Computed values

PBEsol run on Fe3GaAl2 (P4/mmm) finished: calculated band gap = 0.00 eV
HSE06 run on AlCoO3 (R-3, rhombohedral) finished: calculated band gap = 4.44 eV
DD-r2SCANH run on 3R-gallium monoselenide, uniaxially strained by -1% along [1-100] finished: calculated band gap = 2.32 eV; vs expt.: unstrained GaSe (R3m): band gap 2.0 eV
PBEsol run on ordered ZnS0.4Se0.6 (I-4m2, tetragonal) finished: calculated band gap = 1.48 eV; vs expt.: ZnS0.4Se0.6 (alloy, F-43m): band gap 2.83 eV (film, optical transmittance)
HSE06 run on K4H2ClBr (P2/m), +3% biaxial strain in the (001) plane, other dimensions held finished: calculated band gap = 4.46 eV
SCAN0 run on Ge2N2O (Imm2, orthorhombic), biaxially strained by +1.6% in the (001) plane finished: calculated band gap = 4.87 eV
HSE06+D3(BJ) run on HSbS2 (C2/m) finished: calculated band gap = 1.88 eV
MGGAC run on AgSrSb (P63/mmc, hexagonal) finished: calculated band gap = 0.36 eV
r2SCAN run on Ru3Zr2Hf (P4/mmm, tetragonal) finished: calculated band gap = 0.00 eV
LAK run on ordered Sn0.25Ge0.125Si0.625 (Pmm2, orthorhombic) finished: calculated band gap = 0.62 eV
HSE06 run on Pb4ZnS3Se2 (R3m), on the lattice of Pb4CdS3Se2 finished: calculated band gap = 1.16 eV
HSE12 run on Ag3Cd (Pm-3m), on the lattice of Ag3In finished: calculated band gap = 0.00 eV
PBEsol run on RhInLi2O4 (P2/m, monoclinic) finished: calculated band gap = 1.17 eV
HSE06 run on HfTaNb (P3m1) finished: calculated band gap = 0.00 eV
PBEsol run on W2ZrS5Se (Cm, monoclinic), biaxially strained by +0.75% in the (001) plane finished: calculated band gap = 0.00 eV
HSE06 run on AlIrRuHf (F-43m, cubic), uniaxially strained by +2% along [111] finished: calculated band gap = 0.50 eV